{"formula": "Co3AgAu3", "sg": "I4mm", "xc": "r²SCAN", "mean density of states in a window of roughly ±0.2 eV centred on E_F [states/eV per atom]": 0.564, "DOS spin polarization near E_F [%]": -57.21, "maximum local spin moment [μB]": 2.044}
{"formula": "Fe5CoPd2Ni2", "sg": "P4/mmm", "case": "-2% biaxial strain in the (001) plane", "xc": "HSE06", "remark": "doubtful: the cell isn't fully relaxed", "mean density of states in a window of roughly ±0.2 eV centred on E_F [states/eV per atom]": 0.321, "DOS spin polarization near E_F [%]": -32.92, "maximum local spin moment [μB]": 3.534, "E_strain [meV atom⁻¹]": 2.830, "mean in-plane normal stress in the tension-positive convention [GPa]": -1.455}
{"formula": "niobium gallium carbide (Nb₂GaC)", "sg": "R3̄m", "case": "lattice fixed to that of V₂GaC", "xc": "HSE06", "mean density of states in a window of roughly ±0.2 eV centred on E_F [states/eV per atom]": 0.283, "mean magnitude of the group velocity on the Fermi surface [10⁵ m/s]": 7.296}
{"formula": "As1 La1 Rb1", "sg": "Imm2", "xc": "LDA", "mean density of states in a window of roughly ±0.2 eV centred on E_F [states/eV per atom]": 0.720}
{"formula": "Mg2Be2ZnTe5", "sg": "R3m", "case": "at 2 GPa", "xc": "r²SCAN", "mean density of states in a window of roughly ±0.2 eV centred on E_F [states/eV per atom]": 0.204}
{"formula": "Co2 Fe3 Mn2", "sg": "Cm", "case": "under +5.4% shear between [010] and [001]", "xc": "N12", "mean density of states in a window of roughly ±0.2 eV centred on E_F [states/eV per atom]": 1.555, "DOS spin polarization near E_F [%]": 9.32, "maximum local spin moment [μB]": 2.145}
{"formula": "Al1 As1 In2 Sb2", "sg": "F222", "xc": "GGA-PBEsol", "mean density of states in a window of roughly ±0.2 eV centred on E_F [states/eV per atom]": 0.395}
{"formula": "Hg2 Se1 Sn2 Te3", "sg": "R3̄m", "xc": "optB88-vdW", "mean density of states in a window of roughly ±0.2 eV centred on E_F [states/eV per atom]": 0.297}
{"formula": "Cu1 In1 O1", "sg": "Cmme", "xc": "PBEsol+D3(BJ)", "mean density of states in a window of roughly ±0.2 eV centred on E_F [states/eV per atom]": 0.114}
{"formula": "BaPd3Ge", "sg": "Imma", "xc": "r²SCAN", "mean density of states in a window of roughly ±0.2 eV centred on E_F [states/eV per atom]": 0.423, "Voigt–Reuss–Hill shear modulus [GPa]": 27.47, "isotropic Young's modulus in the Voigt–Reuss–Hill (VRH) scheme [GPa]": 74.49, "Voigt-Reuss-Hill Poisson ratio ν_VRH": 0.356, "polycrystalline longitudinal sound velocity [km/s]": 3.899, "transverse wave speed c_T in a polycrystalline solid [km/s]": 1.846}
{"formula": "Co1 Ru3 Si5 W1", "sg": "P4mm", "case": "-1.2% isotropic strain within the (001) plane", "xc": "r²SCAN+rVV10", "mean density of states in a window of roughly ±0.2 eV centred on E_F [states/eV per atom]": 0.444, "E_strain [meV atom⁻¹]": 4.921, "mean in-plane normal stress in the tension-positive convention [GPa]": -5.690}
{"formula": "F6 Pb1 V1", "sg": "R3̄m", "xc": "GGA-PBEsol", "mean density of states in a window of roughly ±0.2 eV centred on E_F [states/eV per atom]": 0.865, "DOS spin polarization near E_F [%]": 100, "maximum local spin moment [μB]": 0.953}
{"formula": "Co4 Mn2 Pt3", "sg": "C2/m", "case": "-2.4% isotropic strain within the (001) plane", "xc": "r²SCAN", "mean density of states in a window of roughly ±0.2 eV centred on E_F [states/eV per atom]": 0.594, "DOS spin polarization near E_F [%]": -47.72, "maximum local spin moment [μB]": 3.814}
{"formula": "Co1 Fe4 In2", "sg": "R3̄m", "case": "uniaxial [0001] strain of -1.5%", "xc": "r²SCAN", "mean density of states in a window of roughly ±0.2 eV centred on E_F [states/eV per atom]": 0.569, "DOS spin polarization near E_F [%]": -39.97, "maximum local spin moment [μB]": 2.712}
{"formula": "epsilon-dititanium nitride", "sg": "P4₂/mnm", "case": "uniaxial [001] strain of -4.5%", "xc": "AM05", "mean density of states in a window of roughly ±0.2 eV centred on E_F [states/eV per atom]": 0.477, "E_strain [meV atom⁻¹]": 35.20, "stress along the uniaxial loading direction (positive for tension) [GPa]": -21.18}
{"formula": "orthorhombic SrCuO₂", "case": "uniaxial [010] strain of -2%", "xc": "r²SCAN+rVV10", "mean density of states in a window of roughly ±0.2 eV centred on E_F [states/eV per atom]": 0.361, "DOS spin polarization near E_F [%]": -64.98, "maximum local spin moment [μB]": 0.564, "E_strain [meV atom⁻¹]": 2.097, "stress along the uniaxial loading direction (positive for tension) [GPa]": -2.560}
{"formula": "BaSrNb2O6", "sg": "Imm2", "case": "on the lattice of BaSrTi2O6", "xc": "r²SCAN", "mean density of states in a window of roughly ±0.2 eV centred on E_F [states/eV per atom]": 0.217}
{"formula": "Cu2Co3PtAl2", "sg": "Pmmm", "xc": "GGA-PBEsol", "remark": "doubtful: it relaxed to a cell whose proportions differ from the given one's by over 8%", "mean density of states in a window of roughly ±0.2 eV centred on E_F [states/eV per atom]": 0.820, "DOS spin polarization near E_F [%]": -56.20, "maximum local spin moment [μB]": 1.468}
{"formula": "Ce1 H1 I2", "sg": "R3m", "xc": "LDA+U", "mean density of states in a window of roughly ±0.2 eV centred on E_F [states/eV per atom]": 2.498, "mean magnitude of the group velocity on the Fermi surface [10⁵ m/s]": 0.176, "DOS spin polarization near E_F [%]": 99.99, "maximum local spin moment [μB]": 0.915}
{"formula": "Fe3Al", "sg": "Fm-3m", "case": "-3.6% uniaxial strain along [111]", "xc": "PBEsol+SOC", "mean density of states in a window of roughly ±0.2 eV centred on E_F [states/eV per atom]": 0.929, "maximum local spin moment [μB]": 2.249, "maximum absolute site-resolved orbital moment m_orb [μB]": 0.052, "experiment": "unstrained Fe3Al (Fm-3m): ordered moment 2.18 μB (for Fe)"}
{"formula": "Au3In", "sg": "I4/mmm", "xc": "r²SCAN", "mean density of states in a window of roughly ±0.2 eV centred on E_F [states/eV per atom]": 0.297, "mean magnitude of the group velocity on the Fermi surface [10⁵ m/s]": 12.14}
{"formula": "Al4 Co1 Cu2", "sg": "C2/m", "case": "+1% isotropic strain within the (001) plane", "xc": "HISS", "mean density of states in a window of roughly ±0.2 eV centred on E_F [states/eV per atom]": 0.296, "E_strain [meV atom⁻¹]": 1.036, "mean in-plane normal stress in the tension-positive convention [GPa]": 1.282}
{"formula": "Ag1 Cu4 Ir3", "sg": "Cm", "case": "+0.5% isotropic strain within the (001) plane", "xc": "GGA-PBEsol", "mean density of states in a window of roughly ±0.2 eV centred on E_F [states/eV per atom]": 1.053, "E_strain [meV atom⁻¹]": 0.638, "mean in-plane normal stress in the tension-positive convention [GPa]": 1.476}
{"formula": "Ir1 W1", "sg": "Cmmm", "xc": "LDA", "mean density of states in a window of roughly ±0.2 eV centred on E_F [states/eV per atom]": 0.733, "mean magnitude of the group velocity on the Fermi surface [10⁵ m/s]": 4.134}